{"formula": "Ga3P2Sb", "sg": "I-4m2", "case": "neutral Sb-on-P antisite, 30-atom cell", "xc": "HSE06@PBE", "computed largest E_g near the Fermi energy [eV]": 1.217, "computed HOMO-LUMO gap [eV]": 1.217, "observed": "Ga3P2Sb (alloy, F-43m): band gap = 1.65 eV (film)"}
{"formula": "Al7Cu", "sg": "Pmmm, #47", "xc": "EAM (force field)", "V/N [Å³ per atom]": 16.1}
{"formula": "WMo2O9", "sg": "Cmmm, #65", "xc": "r²SCAN", "computed band gap [eV]": 0.26}
{"formula": "Zr2HfS4Se2", "sg": "Cm, #8", "xc": "PBE+D3(BJ)", "ΔE_f [eV per atom]": -1.57}